DFT results

Task: estimate the PBE+U result for monoclinic Bi2 Mn4 O11 (C2/m).
Answer: max. atomic spin moment m$_{s}$ 3.050 μ_B

Q: What does LDA give for rhombohedral Fe3 In1 O6 (R3) (+1.5% isotropic strain within the (0001) plane)?
A: The max. atomic spin moment m$_{s}$ is 3.792 μ_B.

Q: What does vdW-DF-C09 give for orthorhombic Al1 As2 Fe1 O6 (Pmm2)?
A: The max. atomic spin moment m$_{s}$ is 3.833 μ_B.

Task: estimate the PBEsol result for tetragonal F4 Li1 V1 (I4$_{1}$md) (+3.6% isotropic strain within the (100) plane).
Answer: max. atomic spin moment m$_{s}$ 1.510 μ_B, strain energy 10.77 meV atom⁻¹ and average in-plane stress (σ$_{xx}$ + σ$_{yy}$)/2 (tensile > 0) 4.227 GPa

Q: What does LDA give for a sheet of Cr1 Ge1 Te3?
A: The max. atomic spin moment m$_{s}$ is 2.839 μ_B.

Task: estimate the r2SCAN result for orthorhombic Na3 O8 V4 (Pmmn).
Answer: max. atomic spin moment m$_{s}$ 1.730 μ_B

Q: What does PBEsol give for MnCr2O4 (F-43m) (+2% biaxial strain in the (001) plane, other dimensions held)?
A: The max. atomic spin moment m$_{s}$ is 3.867 μ_B, the strain energy is 10.28 meV atom⁻¹ and the average in-plane stress (σ$_{xx}$ + σ$_{yy}$)/2 (tensile > 0) is 7.591 GPa.

Task: estimate the PBE result for tetragonal CoF$_{2}$ (cobalt fluoride) (P4$_{2}$/mnm).
Answer: max. atomic spin moment m$_{s}$ 2.631 μ_B
Experiment gives CoF2 (P42/mnm) an ordered moment of 2.57 μB (rutile, powder, for Co, neutron diffraction).